DFT results

HISS run on FrCs2TaO4 (I-42m) finished: volume = 26.3 Å³ per atom
HSE run on rutile VO2, cell parameters taken from CrO2 finished: highest spin moment of any atom = 0.888 μ_B
GGA-PBEsol run on GeSe2O6 (P2_1/c), under biaxial strain of +0.5% in the (100) plane finished: wavenumber of the lowest-lying optical phonon at the Brillouin zone centre (negative if imaginary) = 75.59 cm^-1, orientationally averaged electronic relative permittivity ε_r,∞ = 3.646, n_∞ (orientational average) = 1.909
LDA (VWN) run on Y2Ru2GeSi (P4mm), at 4 GPa finished: calculated bandgap = 0.00 eV
r²SCAN run on YNiB2 (Amm2), ε_[100] = +2.25%, uniaxial finished: largest Y–ligand distance in the first coordination shell = 3.156 Å, average lateral strain = -0.366 %
HSE run on RbK3Na4S4 (I4mm), strained +5.4% in shear between [100] and [001] finished: calculated minimum direct energy gap = 3.516 eV
r²SCAN run on FeNiAl2 (P4/mmm) finished: formation energy from the elements = -0.43 eV per atom [expt.: AlFe0.5Ni0.5 (alloy, Pm-3m): formation enthalpy -89 kJ/mol (high-temperature direct synthesis calorimetry)]
GGA-PBEsol run on Co3PtSi4 (R3) finished: formation energy from the elements = -0.61 eV per atom